{"compound": "NbTaCSi", "space_group": "R3m", "method": "r2SCAN", "a-axis lattice constant [Å]": 3.169, "unit-cell edge length c [Å]": 19.49, "mass density [g/cc]": 9.226, "average distance from each atom to its closest neighbor [Å]": 2.319, "minimum distance from Nb to its nearest neighbors [Å]": 2.190, "distance from Nb to its farthest first-shell neighbor [Å]": 2.190}
{"compound": "rhombohedral tungsten disulphide", "system": "at 4.5 GPa", "method": "PBE+D3(BJ)", "a-axis lattice constant [Å]": 3.125, "unit-cell edge length c [Å]": 17.31, "mass density [g/cc]": 8.438, "average distance from each atom to its closest neighbor [Å]": 2.394, "minimum distance from S to its nearest neighbors [Å]": 2.393, "distance from S to its farthest first-shell neighbor [Å]": 2.395, "observed": "WS2 (3R, R3m) at ambient pressure: density 7.73 g/cm³; WS2 (rhombohedral, R3m) at ambient pressure: a = 3.162, c = 18.5 Å"}
{"compound": "Cr2RuB2", "space_group": "Cmcm", "method": "PBE", "a-axis lattice constant [Å]": 2.895, "unit cell dimension b [Å]": 9.987, "unit-cell edge length c [Å]": 13.25}
{"compound": "Li2BiNbO6", "space_group": "R-3", "system": "at 6 GPa", "method": "PBE", "a-axis lattice constant [Å]": 5.185, "unit-cell edge length c [Å]": 14.25, "mass density [g/cc]": 6.185, "average distance from each atom to its closest neighbor [Å]": 1.940, "minimum distance from Nb to its nearest neighbors [Å]": 1.981, "distance from Nb to its farthest first-shell neighbor [Å]": 1.981}
{"compound": "Pb2SSe", "space_group": "R-3m", "method": "PBEsol", "a-axis lattice constant [Å]": 4.243, "unit-cell edge length c [Å]": 83.14, "mass density [g/cc]": 8.078, "average distance from each atom to its closest neighbor [Å]": 2.994}
{"compound": "rocksalt zirconium mononitride", "space_group": "Fm-3m", "method": "PBEsol", "a-axis lattice constant [Å]": 4.554, "mass density [g/cc]": 7.399, "average distance from each atom to its closest neighbor [Å]": 2.277, "minimum distance from N to its nearest neighbors [Å]": 2.277, "distance from N to its farthest first-shell neighbor [Å]": 2.277, "observed": "a = 4.567 Å (NaCl type), density 7.35 g/cm³ (theoretical full density)"}
{"compound": "Al4P3As", "space_group": "Amm2", "method": "PBE", "a-axis lattice constant [Å]": 3.933, "unit cell dimension b [Å]": 7.865, "unit-cell edge length c [Å]": 11.12, "mass density [g/cc]": 2.663, "average distance from each atom to its closest neighbor [Å]": 2.395}
{"compound": "YLuTa2O8", "space_group": "P2", "method": "PBEsol", "a-axis lattice constant [Å]": 5.065, "unit cell dimension b [Å]": 5.380, "unit-cell edge length c [Å]": 5.243, "mass density [g/cc]": 8.817, "average distance from each atom to its closest neighbor [Å]": 1.972, "conventional unit cell angle β [degrees]": 96.49}
{"compound": "FeNiO2", "space_group": "C2/m", "system": "-2.25% uniaxial strain along [010]", "method": "PBEsol", "a-axis lattice constant [Å]": 5.377, "unit cell dimension b [Å]": 2.777, "unit-cell edge length c [Å]": 5.022, "mass density [g/cc]": 6.758, "average distance from each atom to its closest neighbor [Å]": 2.070, "minimum distance from Ni to its nearest neighbors [Å]": 2.081}
{"compound": "W2MoSi6", "space_group": "C222", "method": "PBEsol", "a-axis lattice constant [Å]": 4.576, "unit cell dimension b [Å]": 7.933, "unit-cell edge length c [Å]": 6.593, "mass density [g/cc]": 8.771, "average distance from each atom to its closest neighbor [Å]": 2.556, "minimum distance from W to its nearest neighbors [Å]": 2.571}
{"compound": "MnFe3Pd2Pt2", "space_group": "P4mm", "system": "-2.4% uniaxial strain along [001]", "method": "PBE", "a-axis lattice constant [Å]": 2.782, "unit-cell edge length c [Å]": 14.56, "mass density [g/cc]": 12.16, "average distance from each atom to its closest neighbor [Å]": 2.672, "minimum distance from Pd to its nearest neighbors [Å]": 2.660, "distance from Pd to its farthest first-shell neighbor [Å]": 2.782}
{"compound": "CrFe4B2Si", "space_group": "I4/mcm", "system": "at 10 GPa", "method": "PBEsol", "a-axis lattice constant [Å]": 5.467, "unit-cell edge length c [Å]": 9.804, "mass density [g/cc]": 7.370, "average distance from each atom to its closest neighbor [Å]": 2.073, "minimum distance from Fe to its nearest neighbors [Å]": 2.075, "distance from Fe to its farthest first-shell neighbor [Å]": 2.115}
{"compound": "tetra-auricupride (AuCu)", "method": "PBE", "remark": "doubtful: the k-mesh, or the interpolation on it, may be too coarse", "a-axis lattice constant [Å]": 2.901, "unit-cell edge length c [Å]": 3.566, "distance from Cu to its farthest first-shell neighbor [Å]": 2.901, "observed": "a = 2.8, c = 3.67 Å (diffraction)"}
{"compound": "AlOCl (aluminum oxide chloride)", "space_group": "Pmmn", "method": "PBE+D3(BJ)", "a-axis lattice constant [Å]": 3.149, "unit cell dimension b [Å]": 3.635, "unit-cell edge length c [Å]": 7.825, "mass density [g/cc]": 2.908, "average distance from each atom to its closest neighbor [Å]": 2.013, "observed": "a = 3.61, b = 3.62, c = 7.67 Å (diffraction, on the paper's own axes), density 2.6 g/cm³ (powder, X-ray density, X-ray diffraction)"}
{"compound": "Pb2O3 (dilead trioxide)", "space_group": "P21/c", "system": "+2.4% uniaxial strain along [100]", "method": "PBEsol", "a-axis lattice constant [Å]": 7.739, "unit cell dimension b [Å]": 5.616, "unit-cell edge length c [Å]": 7.772, "mass density [g/cc]": 9.890, "average distance from each atom to its closest neighbor [Å]": 2.186, "minimum distance from O to its nearest neighbors [Å]": 2.127, "observed": "unstrained Pb2O3 (monoclinic, P21/c): density 10.05 g/cm³"}
{"compound": "Ag5NiSn2", "space_group": "Pmm2", "system": "-1% uniaxial strain along [100]", "method": "LDA", "a-axis lattice constant [Å]": 4.520, "unit cell dimension b [Å]": 5.730, "unit-cell edge length c [Å]": 5.124, "mass density [g/cc]": 10.45, "average distance from each atom to its closest neighbor [Å]": 2.761, "minimum distance from Ni to its nearest neighbors [Å]": 2.667}
{"compound": "Mg2Hg3Zn3S8", "space_group": "P3m1", "system": "+1% biaxial strain in the (0001) plane", "method": "PBE", "a-axis lattice constant [Å]": 4.073, "unit-cell edge length c [Å]": 26.35, "mass density [g/cc]": 4.838, "average distance from each atom to its closest neighbor [Å]": 2.447, "minimum distance from Zn to its nearest neighbors [Å]": 2.352, "distance from Zn to its farthest first-shell neighbor [Å]": 2.454}
{"compound": "Ag3In2Sn", "space_group": "P4/mmm", "method": "r2SCAN", "a-axis lattice constant [Å]": 3.115, "unit-cell edge length c [Å]": 12.92, "mass density [g/cc]": 8.901, "average distance from each atom to its closest neighbor [Å]": 3.051, "minimum distance from Ag to its nearest neighbors [Å]": 3.036, "distance from Ag to its farthest first-shell neighbor [Å]": 3.158}
{"compound": "SrFe2ZrO6", "space_group": "P4/mmm", "system": "at 9 GPa", "method": "LDA", "a-axis lattice constant [Å]": 3.613, "unit-cell edge length c [Å]": 7.279, "mass density [g/cc]": 6.757, "average distance from each atom to its closest neighbor [Å]": 1.950, "minimum distance from O to its nearest neighbors [Å]": 1.804, "distance from O to its farthest first-shell neighbor [Å]": 1.835}
{"compound": "Gd3ZnGe2", "space_group": "Pnma", "method": "PBE+U", "a-axis lattice constant [Å]": 11.75, "unit cell dimension b [Å]": 4.251, "unit-cell edge length c [Å]": 11.62}
{"compound": "GaBNP", "space_group": "P-6m2", "system": "-1.2% biaxial strain in the (0001) plane", "method": "PBE+D3(BJ)", "a-axis lattice constant [Å]": 3.161, "unit-cell edge length c [Å]": 6.715, "mass density [g/cc]": 3.588, "average distance from each atom to its closest neighbor [Å]": 1.825, "minimum distance from P to its nearest neighbors [Å]": 1.825, "distance from P to its farthest first-shell neighbor [Å]": 1.825}
{"compound": "NbN (niobium mononitride)", "space_group": "Fm-3m", "method": "r2SCAN", "a-axis lattice constant [Å]": 4.411, "mass density [g/cc]": 8.275, "average distance from each atom to its closest neighbor [Å]": 2.205, "observed": "a = 4.41 Å (NaCl type (B1)), density 8.47 g/cm³ (fcc)"}
{"compound": "BeZnSTe", "space_group": "Cm", "method": "r2SCAN", "a-axis lattice constant [Å]": 12.69, "unit cell dimension b [Å]": 3.902, "unit-cell edge length c [Å]": 6.828, "mass density [g/cc]": 4.667, "average distance from each atom to its closest neighbor [Å]": 2.268, "conventional unit cell angle β [degrees]": 99.95}
{"compound": "triclinic nickel(II) metavanadate", "system": "-2% uniaxial strain along [001]", "method": "PBEsol", "a-axis lattice constant [Å]": 4.768, "unit cell dimension b [Å]": 7.091, "unit-cell edge length c [Å]": 8.513, "mass density [g/cc]": 4.557, "average distance from each atom to its closest neighbor [Å]": 1.726, "minimum distance from V to its nearest neighbors [Å]": 1.627, "observed": "NiV2O6 (P-1): a = 4.789, b = 7.162, c = 8.816 Å (powder, X-ray diffraction, on the paper's own axes)"}
{"compound": "TlGeN2", "space_group": "P63/mmc", "system": "at 1.5 GPa", "method": "PBEsol", "a-axis lattice constant [Å]": 3.531, "unit-cell edge length c [Å]": 11.77, "mass density [g/cc]": 7.973, "average distance from each atom to its closest neighbor [Å]": 1.903, "minimum distance from Tl to its nearest neighbors [Å]": 2.362, "distance from Tl to its farthest first-shell neighbor [Å]": 2.362}
{"compound": "WMoSe4", "space_group": "P-6m2", "system": "+0.75% biaxial strain in the (0001) plane", "method": "PBE+D3(BJ)", "a-axis lattice constant [Å]": 3.304, "unit-cell edge length c [Å]": 12.72, "mass density [g/cc]": 8.225, "average distance from each atom to its closest neighbor [Å]": 2.537, "minimum distance from Se to its nearest neighbors [Å]": 2.533, "distance from Se to its farthest first-shell neighbor [Å]": 2.540}
{"compound": "SrMgFeF6", "space_group": "P-31c", "method": "PBE+U", "a-axis lattice constant [Å]": 5.434, "unit-cell edge length c [Å]": 10.38}
{"compound": "tetragonal indium(II) telluride", "space_group": "I4/mcm", "system": "at 4 GPa", "method": "PBE", "a-axis lattice constant [Å]": 8.131, "unit-cell edge length c [Å]": 7.037, "mass density [g/cc]": 6.922, "average distance from each atom to its closest neighbor [Å]": 2.986, "minimum distance from Te to its nearest neighbors [Å]": 2.837, "distance from Te to its farthest first-shell neighbor [Å]": 2.837, "observed": "InTe (TlSe type, I4/mcm) at ambient pressure: a = 8.44, c = 7.13 Å; InTe (tetragonal, I4/mcm) at ambient pressure: density 6.29 g/cm³"}
{"compound": "Pb6W2O10Br3Cl", "space_group": "Amm2", "system": "+1% uniaxial strain along [001]", "method": "PBE", "a-axis lattice constant [Å]": 11.31, "unit cell dimension b [Å]": 5.720, "unit-cell edge length c [Å]": 13.71, "mass density [g/cc]": 7.657, "average distance from each atom to its closest neighbor [Å]": 2.276, "minimum distance from W to its nearest neighbors [Å]": 1.734}
{"compound": "GeSi5N8", "space_group": "I-4", "system": "at 8 GPa", "method": "PBEsol", "a-axis lattice constant [Å]": 6.436, "unit-cell edge length c [Å]": 6.483, "mass density [g/cc]": 4.021, "average distance from each atom to its closest neighbor [Å]": 1.734, "minimum distance from Ge to its nearest neighbors [Å]": 1.817, "distance from Ge to its farthest first-shell neighbor [Å]": 1.817}
{"compound": "CdHfSi2O7", "space_group": "C2", "system": "-2.4% biaxial strain in the (100) plane", "method": "PBEsol", "a-axis lattice constant [Å]": 6.918, "unit cell dimension b [Å]": 8.358, "unit-cell edge length c [Å]": 4.621, "mass density [g/cc]": 5.822, "average distance from each atom to its closest neighbor [Å]": 1.714, "minimum distance from Cd to its nearest neighbors [Å]": 2.199}
{"compound": "Sn2CSiO8", "space_group": "C2", "system": "+2% biaxial strain in the (100) plane", "method": "PBE", "a-axis lattice constant [Å]": 6.777, "unit cell dimension b [Å]": 6.937, "unit-cell edge length c [Å]": 7.468, "mass density [g/cc]": 3.837, "average distance from each atom to its closest neighbor [Å]": 1.599, "minimum distance from Sn to its nearest neighbors [Å]": 1.964}